When YbVO4 (ytterbium vanadate) (No. 141) is calculated with LDA, the E_form is -3.0 eV atom⁻¹. When monoclinic zinc diarsenide is calculated with HSEsol, the unit-cell parameter a is 9.208 Å, the cell parameter along the b axis is 7.658 Å, the lattice parameter c is 7.966 Å and the ∠(a, c) is 102.48 deg. In experiments on it, a = 9.287, b = 7.691, c = 8.01 Å (X-ray diffraction, on the paper's own axes). We ran r2SCAN on spinel zinc cobaltite and found that its E_form is -1.5 eV atom⁻¹. When rutile tin(IV) oxide is calculated with r2SCAN, the E_form is -1.9 eV atom⁻¹. In the lab, it shows a formation enthalpy of -138.8 kcal/mol, or -2.006 eV/atom (rutile). We ran PBE on YAG (yttrium aluminium garnet) and found that its E_form is -3.3 eV atom⁻¹. Measurements on it find a formation enthalpy of -7177 kJ/mol (298 K, calorimetry). We ran r²SCAN+D4 on MgS (magnesium monosulfide) (No. 216) and found that its unit-cell parameter a is 5.643 Å. Experiment gives it a = 5.62 Å (zincblende). We ran HSE06 on paratellurite (tellurium(IV) oxide) (on the r2SCAN structure) and found that its theoretical band gap is 4.2 eV. Experiment gives TeO2 (P41212) an optical gap of 3.75 eV (α). When KS8Sb5 (No. 7) is calculated with LDA, the theoretical band gap is 1.3 eV. In experiments on KS8Sb5 (Pc), the optical gap is 1.82 eV (crystalline).